Computed values

NiAs-type MoN [P6$_{3}$/mmc] was studied in PBE+rVV10L, where its cell volume per atom equals 10 Å³ per atom. When MoN (P63mc) is measured, the volume is 10.01 Å³/atom (diffraction).
Within PBE, TeSe [P1] (ordered P1 structure with 33% unlike-atom pairs) is found to have a cell volume per atom of 32 Å³ per atom.
Zn$_{2}$SbI [P3m1] was studied in PBE+D3(BJ), where its cell volume per atom equals 31 Å³ per atom.
Within PBE+D3, Zn3GeO4 [Cm] (at 8 GPa) is found to have a cell volume per atom of 12 Å³ per atom.
Within PBE+D3(BJ), ordered Ge$_{0.5}$Si$_{0.5}$O$_{2}$ [I4$_{1}$md] is found to have a cell volume per atom of 9 Å³ per atom.
Within SevenNet-0 (machine-learned potential), CuScO$_{2}$ (copper scandium oxide) [P$\bar{6}$m2] is found to have a cell volume per atom of 13 Å³ per atom. Experimentally, CuScO2 (P63/mmc) has a volume of 12.77 Å³/atom (100 K, diffraction).
the Co-Hf-Al compound Co$_{4}$HfAl$_{3}$ [Im$\bar{3}$m] was studied in r2SCAN, where its cell volume per atom equals 12 Å³ per atom.
SrMnSO$_{2}$ [P4/mmm] was studied in PET-OMat-S (machine-learned potential), where its cell volume per atom equals 16 Å³ per atom.
Sr$_{2}$IrCoO$_{6}$ (strontium iridium cobalt oxide) [I4/m] was studied in PBE, where its cell volume per atom equals 12 Å³ per atom.
VTaO$_{4}$ (vanadium tantalum oxide) [Cmmm] (+1.2% [001] uniaxial strain) was studied in PET-OMat-S (machine-learned potential), where its cell volume per atom equals 12 Å³ per atom.
Within PBEsol, LaScO$_{3}$ (lanthanum scandium oxide) [I4/mcm] is found to have a cell volume per atom of 13 Å³ per atom. Experimentally, LaScO3 (Pnma) has a volume of 13.31 Å³/atom (diffraction).
Ba$_{2}$SnPbO$_{6}$ (barium tin lead oxide) [I4/m] was studied in PBEsol, where its cell volume per atom equals 15 Å³ per atom.